Computed values

DFT-PBE run on RuNi (10-10) (No. 166), 5.2 Å slab (remark: doubtful: it includes the strain energy of another functional's geometry) finished: surface energy per unit area = 2.5 J m-2
EAM (force field) run on Nb (Im-3m), (311) surface, 5.0 Å film finished: surface energy per unit area = 2.0 J m-2 [observed: Nb (Im-3m): mean surface energy = 2.1 J/m² (high temperature, printed temperature unit doubtful)]
DFT-PBEsol run on palladium, slab cut parallel to the (001) plane, ~10 Å thick, outermost Pd replaced by Cu finished: density of states within about 0.2 eV of the Fermi energy = 1.216 states/eV per atom
SevenNet-l3i5 (machine-learned potential) run on TaNbO5 (No. 71), neutral V_O (site 1 of 5), vs. pure elements, 42 atoms/cell finished: energy of formation = 4.2 eV
SevenNet-l3i5+D3(BJ) (machine-learned potential) run on alumina (No. 148), neutral V_Al (site 1 of 3), 40-atom supercell, Al-rich conditions finished: energy of formation = 12.0 eV
HSE06@PBE run on alpha-germanium selenide (No. 62), 2D form, 2L finished: CBM depth below vacuum = 3.4 eV [observed: GeSe (Pnma): electron affinity = 4.27 eV (ionisation energy less the band gap)]
PET-OMat-S (machine-learned potential) run on Hf7TiC4N4 (No. 25), Mo_Hf (site 5 of 5), on 1 of 14 sublattice sites finished: substitutional energy = 2.9 eV
PBE+D3(BJ) run on HfPtSSe3 (No. 6) finished: mean spacing of neighbouring layers = 5.762 Å
DFT-HSE06 run on indium arsenide, slab cut parallel to the (110) plane, thickness: approx. 11 Å finished: calculated minimum direct band gap = 1.312 eV
DFT-PBEsol run on RuNiAl2 (110) (No. 123), 10.5 Å slab finished: work function φ = 4.9 eV
PBE0@PBE run on c-boron arsenide (110), 16.9 Å slab finished: CBM depth below vacuum = 4.1 eV
DFT-PBEsol run on IrAl3 (010) (No. 12), 7.3 Å slab finished: ⟨d_NN⟩ = 2.584 Å, height difference between the highest and lowest nuclei in the film = 5.997 Å, separation of the closest pair of atoms = 2.526 Å
DFT-PBEsol run on InAlPSb (Pmm2), Cd substituting for Al, 1 in 8 finished: unit-cell parameter a = 4.160 Å, b-axis length = 4.275 Å, unit-cell edge length c = 6.119 Å, avg. dopant–NN distance (4 neighbors) = 2.652 Å, relative variation of the volume per atom = 0.855 %
DFT-PBEsol run on Hf3S4Se2, 2D form finished: unit-cell parameter a = 3.636 Å, b-axis length = 18.86 Å, distance between the outermost atomic planes = 3.241 Å
HSE06@PBE run on Li2O (Fm-3m), (111) surface, 16.0 Å film finished: ionization potential = 5.2 eV
DFT-PBEsol run on NbVN2 (No. 51), neutral Nb_V, 32-atom supercell finished: density of states within about 0.4 eV of the Fermi energy = 0.343 states/eV per atom
DFT-r2SCAN run on ThRhGa (No. 157) finished: density of states within about 0.4 eV of the Fermi energy = 0.609 states/eV per atom
DFT-HSE06 run on hexagonal Na3Bi (P63/mmc), (0001) surface, 14.4 Å film finished: CBM depth below vacuum = 2.6 eV
HSE06@PBE run on thenardite-type silver sulfate finished: calculated minimum direct band gap = 3.221 eV
DFT-PBEsol run on CoPtNi2Si4 (No. 11), Zn_Si (next to 2 Co, 3 Ni, 1 Pt and 2 Si), with 6.25% zinc finished: unit-cell parameter a = 7.851 Å, b-axis length = 3.276 Å, unit-cell edge length c = 7.874 Å, avg. dopant–NN distance (8 neighbors) = 2.561 Å, relative variation of the volume per atom = 0.264 %
LAK run on Bi2Te3, sheet finished: CBM depth below vacuum = 4.2 eV
DFT (LDA) run on gallium phosphide (No. 166), In_Ga, on 1 of 26 sublattice sites finished: calculated maximum gap around the Fermi energy = 0.741 eV, calculated occupied-unoccupied gap = 0.741 eV [observed: undoped GaP (phase not stated): band gap = 2.26 eV (near room temperature)]
DFT-PBEsol run on RhPt (No. 166), neutral Rh_Pt, 32-atom supercell finished: density of states within about 0.4 eV of the Fermi energy = 1.538 states/eV per atom
DFT-PBEsol run on ZnScGaO4 (No. 160), neutral V_Zn, 28-atom supercell finished: average displacement of first-nearest-neighbor atoms away from the defect site = 0.166 Å, maximum displacement of a host atom from its unrelaxed position = 0.191 Å
DFT-PBE run on MgCd2Zn3O6 (P3m1), neutral Cd vacancy (site 2 of 2), 36-atom cell, from the pure elements finished: energy of formation = 4.5 eV
PBE+D3(BJ) run on 6H-cadmium iodide (No. 164), 2D form, 2L finished: ⟨d_NN⟩ = 2.999 Å, distance between the outermost atomic planes = 10.33 Å, mean spacing of neighbouring layers = 6.861 Å
DFT-PBEsol run on cobalt monoboride (No. 62), Mn_Co, on 1 of 16 sublattice sites finished: substitutional energy = 0.4 eV
PET-MAD-S 1.6 (machine-learned potential) run on B4P3N (No. 215) finished: bulk modulus = 190 GPa
MACE-MPA-0 (machine-learned potential) run on CsNa3 (P4/mmm) finished: highest phonon frequency at q = 0 for the cell used in the calculation = 95.61 cm^-1
LDA+SOC run on gamma-GaSe (R3m), sheet, 2 layers finished: ionization potential = 5.6 eV [observed: GaSe (P-6m2): ionisation energy = 5.4 eV (ultraviolet photoemission in ultrahigh vacuum)]
DFT-PBEsol run on Nb3Au2, (001) film, about 8 Å thick finished: calculated electronic band gap = 0.0 eV
PBE+D3(BJ) run on SnGeBi2Sb2Se8, 2D form (remark: doubtful: it includes the strain energy of another functional's geometry) finished: enthalpy of formation = -0.3 eV atom⁻¹